Computed values

Crystal & Symmetry & Case & experiment & Method & Remark & Result \\
\hline
Bi$_2$Te$_3$ & R$\bar{3}$m & biaxially strained by +1% in the (0001) plane & unstrained Bi2Te3 (trigonal, R-3m): a = 4.376, c = 30.39 Å & PBE+D3(BJ) & - & lattice parameter a 4.427 Å; c-axis lattice parameter 29.83 Å \\
PtSTe & P3m1 & neutral platinum on the sulfur site (Pt$_{S}$), 27-atom supercell, referenced to the pure elements & - & PBE+D3(BJ) & - & E$_f$ 0.46 eV \\
In$_4$P$_2$NSb & Pmm2 & tin-on-indium substitution (Sn$_{In}$) (next to 2 N), 12.5% Sn substitution & - & PBE & - & lattice parameter a 4.155 Å; b-axis length 4.212 Å; c-axis lattice parameter 11.78 Å; average nearest-neighbor distance at the 2-coordinate dopant site 2.277 Å; volume change per atom 0.554 % \\
zinc-blende Si$_{0.5}$Ge$_{0.5}$ & F$\bar{4}$3m & indium-on-silicon substitution (In$_{Si}$), 12.5% In substitution & Si0.5Ge0.5 (alloy, amorphous): optical gap 1.45 eV (film, hydrogenated a-Si,Ge:H, about 50 at.% Ge, glow discharge, Tauc plot) & GFN1-xTB (tight binding) & - & theoretical largest energy gap near the Fermi level 0.357 eV; theoretical energy gap between occupied and unoccupied states 0.000 eV \\
Sb2Te3 & R-3m & - & volume 31.97 Å³/atom (302 K, diffraction) & PBE+D3(BJ) & - & atomic volume 31.5 Å^3/atom \\
AsPNb$_2$O$_8$ & Pc & - & - & LDA & doubtful: it includes the strain energy of another functional's geometry & enthalpy of mixing ΔH$_{mix}$ from the Pna21 end members AsNbO$_4$ and PNbO$_4$ -4.340 meV per atom \\
Mg$_2$Zn$_2$Br$_3$Cl$_5$ & P1 & - & - & PBE+D3(BJ) & - & atomic volume 23.3 Å^3/atom \\
Au$_2$In$_2$SnSb & Amm2 & - & - & LDA & doubtful: it includes the strain energy of another functional's geometry & E$_f$ -0.16 eV atom⁻¹ \\